1. rhombohedral Bi2Se3: rVV10 (remark: without LO-TO splitting) highest phonon wavenumber at q = 0 (without LO–TO splitting) 169 cm-1 [measured: highest zone-centre phonon 178 cm⁻¹ (at 4 K, by Raman scattering, on a single crystal)]
2. CsKAsH (P3m1): MACE-MPA-0 (machine-learned potential) VRH shear modulus G 4.34 GPa, polycrystalline Young's modulus (Hill) 11.42 GPa, c11 23.63 GPa, c12 11.82 GPa, c13 6.35 GPa, c33 9.41 GPa
3. RbScO2 (P4/nmm): LDA volume per atom 16 Å³/atom [measured: RbScO2 (P63/mmc): volume 14.63 Å³/atom (diffraction)]
4. K2Ba2AsP (P-4m2): PET-OMat-S (machine-learned potential) (remark: without LO-TO splitting) highest phonon wavenumber at q = 0 (without LO–TO splitting) 179 cm-1
5. CuNiO2 (C2/m), -1% biaxial strain parallel to (001): r²SCAN (remark: doubtful) largest local magnetic moment (spin contribution) 1.548 Bohr magnetons, ΔE vs. the undeformed cell 1.787 meV/atom, average of the two in-plane principal stresses (tension taken as positive) -3.035 GPa
6. YLuO3 (Pnma): HSE06+BSE n at 589 nm including e–h interaction 2.082
7. In6BiSbTe4 (C2/m): PET-OMAD-S (machine-learned potential) polycrystalline transverse sound velocity 1.556 km s⁻¹, elastic Debye temperature θ_D 169.4 K
8. Zr2Ti2GeSi (P4mm): PET-OMat-S (machine-learned potential) (remark: without LO-TO splitting) highest phonon wavenumber at q = 0 (without LO–TO splitting) 325 cm-1
9. ZrPdZnIn (Imm2): r²SCAN volume per atom 18 Å³/atom
10. SnPt2S2Se4 (C2/m): rMS-RPBEl (remark: doubtful: it includes the strain energy of another functional's geometry) formation enthalpy -0.3 eV/atom
11. Cs2CaI3Cl (Immm): GGA-PBEsol computed direct band gap 4.128 eV
12. YP5 (P21/m), -1.6% uniaxial strain along [010]: r²SCAN+D3(BJ)-ATM ΔE vs. the undeformed cell 2.631 meV/atom, σ_uniaxial (tensile > 0) -2.604 GPa
13. CdIn2GeAs4 (I-42m): HISS+SOC computed direct band gap 0.758 eV, hole effective mass (harmonic mean over directions) 0.102 m₀
14. CaMgAl4 (F-43m): PET-OMAD-S (machine-learned potential) VRH shear modulus G 20.94 GPa, polycrystalline Young's modulus (Hill) 55.84 GPa, c11 85.31 GPa, c12 41.15 GPa, c44 20.21 GPa, Poisson's ratio (Hill) 0.333
15. Cs2MgH4 (I4/mmm), [100] axis strained uniaxially by +1.6%: LDA ΔE vs. the undeformed cell 0.464 meV/atom, σ_uniaxial (tensile > 0) 0.603 GPa
16. Sr2Rh (Fm-3m): LDA softest optical mode frequency at q = 0 (negative if unstable) 107.5 cm-1
17. SrY2O4 (Cmcm): PET-OMAD-S+D3(BJ) (machine-learned potential) B_0 129 GPa
18. ZnZrIrNi (F-43m), on the lattice of MgZrIrNi: SevenNet-l3i5 (machine-learned potential) (remark: without LO-TO splitting) highest phonon wavenumber at q = 0 (without LO–TO splitting) 125 cm-1
19. Hf2PtS5Se (P3m1): HSE06+D3(BJ) softest optical mode frequency at q = 0 (negative if unstable) 27.08 cm-1
20. SO2 (P2_12_12_1), under 4 GPa pressure: PET-OMat-S+D3(BJ) (machine-learned potential) (remark: without LO-TO splitting) highest phonon wavenumber at q = 0 (without LO–TO splitting) 1244 cm-1 [measured: SO2 (Aea2) at ambient pressure: highest zone-centre phonon 1322 cm⁻¹ (infrared absorption)]
21. HfNb2TaC4 (Pmm2): GGA-PBEsol volume per atom 11 Å³/atom
22. Ga5AlN6 (C222): GGA-PBEsol (remark: without LO-TO splitting) highest phonon wavenumber at q = 0 (without LO–TO splitting) 719 cm-1
23. TiVMoRu (F-43m), on the lattice of TiVMoCo: M06-SX computed band gap 0.0 eV
24. NaCa2SbO (P4/mmm): SOGGA CBM effective mass 0.13 m₀